Sm2Mn3Sb4S12 in C2/m was studied in HSE06 (remark: 4f moments left out), where its spin moment at the Mn site equals 4.36 μ_B. Within r²SCAN+U, cubic KMnF₃ is found to have a spin moment at the Mn site of 4.23 μ_B. As measured, it has an ordered moment of 5 μB (perovskite, for Mn). Within BEEF-vdW, orthorhombic BiMn₂O₅ in Pbam, orthorhombic is found to have a spin moment at the Mn site of 3.12 μ_B. tetragonal BaMn₂Sb₂ in I4/mmm, tetragonal was studied in LAK, where its spin moment at the Mn site equals 4.27 μ_B. Experiment gives it an ordered moment of 3.83 μB (tetragonal ThCr2Si2-type, single crystal, for Mn, 6 K, single-crystal neutron diffraction).